{"compound": "TiO2(B)", "space_group": "C2/m", "system": "+0.8% biaxial strain in the (001) plane", "method": "Buckingham (force field)", "strain energy Es [meV per atom]": 1.777, "⟨σ∥⟩ (tension positive) [GPa]": 2.932}
{"compound": "trigonal InGaP2", "space_group": "#156", "method": "r²SCAN", "remark": "without LO-TO splitting", "highest phonon wavenumber at q = 0 (without LO–TO splitting) [cm^-1]": 359, "expt.": "InGaP2 (alloy, F-43m): highest zone-centre phonon 372 cm⁻¹ (infrared transmission)"}
{"compound": "tetragonal KLaTi2O6", "space_group": "#121", "system": "fixed KLaZr2O6 cell", "method": "HSE", "theoretical energy band gap [eV]": 3.0}
{"compound": "gamma-InSe", "space_group": "#160", "system": "+3% strain along [0001], no Poisson relaxation", "method": "PW91", "theoretical energy band gap [eV]": 0.4, "expt.": "unstrained InSe (γ, R3m): band gap 1.25 eV (single crystal, 298 K, PL peak energy, exfoliated multilayer flake about 20 nm thick, photoluminescence)"}
{"compound": "rhombohedral Si3Ge2", "space_group": "#166", "method": "rVV10", "V/N [Å^3/atom]": 18}
{"compound": "B1 HfN", "method": "RPBE+SOC", "theoretical energy band gap [eV]": 0.0, "expt.": "band gap 0 eV (a metal, no gap)"}
{"compound": "orthorhombic Ni8Ge3Si", "space_group": "#25", "system": "uniaxial strain ε = -1.5% along [010]", "method": "r²SCAN", "DOS near EF (about ±0.4 eV) [states/eV per atom]": 0.530, "strain energy Es [meV per atom]": 2.285, "σ_uniaxial (tensile > 0) [GPa]": -4.384}
{"compound": "tetragonal Ni6GeSi", "space_group": "#123", "system": "uniaxial strain ε = +2% along [001]", "method": "GGA-PBE", "strain energy Es [meV per atom]": 2.485, "σ_uniaxial (tensile > 0) [GPa]": 3.767}